Task: estimate the HISS result for BaCdIn3 (I-4m2) (-1% uniaxial strain along [100]).
Answer: cell volume per atom 29.0 Å³/atom

Task: estimate the AM05+U result for GdIr2Ga2 (I4/mmm).
Answer: cell volume per atom 17.6 Å³/atom

Q: What does DFT (PBEsol) give for Mg2Cd2Zn2SeS5 (P1)?
A: The cell volume per atom is 22.6 Å³/atom.

Q: What does DFT (r2SCAN) give for MgZn2O3 (I4/mmm) (at 3 GPa)?
A: The cell volume per atom is 9.5 Å³/atom.

Q: What does DFT (LDA) give for In6PAs5 (C222)?
A: The cell volume per atom is 27.0 Å³/atom.

Task: estimate the hybrid DFT (HSE06) result for Zr4NiCo (I422).
Answer: cell volume per atom 18.2 Å³/atom

Q: What does hybrid DFT (HSE06) give for Ca4N2ClI (R-3m)?
A: The cell volume per atom is 20.9 Å³/atom.

Q: What does DFT (PBEsol) give for SrAg2GaSn (C2) (remark: doubtful: it relaxed to a cell whose proportions differ from the given one's by over 8%)?
A: The cell volume per atom is 22.8 Å³/atom.

Q: What does DFT (r2SCAN) give for Ti2PbO2 (I4/mmm)?
A: The cell volume per atom is 14.8 Å³/atom.

Task: estimate the mBEEF result for TiTaGe (P4/nmm).
Answer: cell volume per atom 15.8 Å³/atom

Task: estimate the DFT (r2SCAN) result for CdHgZn2Te4 (R3m).
Answer: cell volume per atom 31.9 Å³/atom

Q: What does DFT (PBEsol) give for CuInSiO4 (Imma)?
A: The cell volume per atom is 11.0 Å³/atom.

Task: estimate the PET-MAD-S 1.6 (machine-learned potential) result for Ca2Au3Si (R-3m).
Answer: cell volume per atom 20.1 Å³/atom

Task: estimate the PET-OMat-S (machine-learned potential) result for Y2Co2RhGe (C2/m).
Answer: cell volume per atom 16.6 Å³/atom

Task: estimate the r2SCAN+rVV10 result for CdZn7S5Se3 (P3m1).
Answer: cell volume per atom 21.1 Å³/atom

Q: What does hybrid DFT (HSE06) give for Ag2PbBr4 (C2/m) (biaxially strained by -0.75% in the (010) plane)?
A: The cell volume per atom is 33.9 Å³/atom.

Task: estimate the DFT (r2SCAN) result for SrLaAg2Sn2 (P-3m1).
Answer: cell volume per atom 27.8 Å³/atom

Q: What does SevenNet-0 (machine-learned potential) give for GaAl2N3 (P-3m1) (at a pressure of 4 GPa)?
A: The cell volume per atom is 8.5 Å³/atom.

In the lab, unstrained LiI (Fm-3m) shows a volume of 27.00 Å³/atom (diffraction).
Task: estimate the PET-OMat-S+D3(BJ) (machine-learned potential) result for LiI (P-3m1) (ε_[1-100] = +1%, uniaxial).
Answer: cell volume per atom 30.7 Å³/atom

Task: estimate the DFT (PBEsol) result for chalcopyrite BeGeN2 (biaxially strained by +2.4% in the (001) plane).
Answer: cell volume per atom 9.4 Å³/atom

Task: estimate the optB88-vdW result for SrTe (P6_3/mmc) (at a pressure of 6 GPa).
Answer: cell volume per atom 33.3 Å³/atom

Q: What does DFT (r2SCAN) give for Bi2InTe2Se2Cl (Cm) (remark: doubtful: it relaxed to a cell whose proportions differ from the given one's by over 8%)?
A: The cell volume per atom is 31.1 Å³/atom.

Task: estimate the DFT (LDA) result for Ga3Al2AsP4 (Imm2).
Answer: cell volume per atom 20.6 Å³/atom

Task: estimate the MS2 result for CaCuO2 (P4/mmm) (+0.8% biaxial strain in the (110) plane).
Answer: cell volume per atom 11.8 Å³/atom

Q: What does DFT (r2SCAN) give for InGa2AlO6 (R-3) (at a pressure of 10 GPa)?
A: The cell volume per atom is 10.0 Å³/atom.

Q: What does HSE03 give for MnFe2Co3 (P4/mmm)?
A: The cell volume per atom is 12.0 Å³/atom.

Q: What does PET-MAD-S 1.6 (machine-learned potential) give for Hf2GaSb3 (P-4m2)?
A: The cell volume per atom is 22.2 Å³/atom.

Q: What does mBEEF give for TaZrMo2P4 (Pmm2)?
A: The cell volume per atom is 15.4 Å³/atom.

Q: What does HISS give for Hf2MoPd (P4/mmm)?
A: The cell volume per atom is 18.2 Å³/atom.

Task: estimate the PET-MAD-S 1.6+D3(BJ) (machine-learned potential) result for In3GaN4 (Pm).
Answer: cell volume per atom 14.3 Å³/atom

Experiment gives MgO (Fm-3m) a volume of 9.33 Å³/atom (298 K, diffraction).
Q: What does PET-MAD-S 1.6 (machine-learned potential) give for B4 MgO?
A: The cell volume per atom is 11.8 Å³/atom.

Task: estimate the DFT (r2SCAN) result for Sr3WO6 (C2/m).
Answer: cell volume per atom 14.9 Å³/atom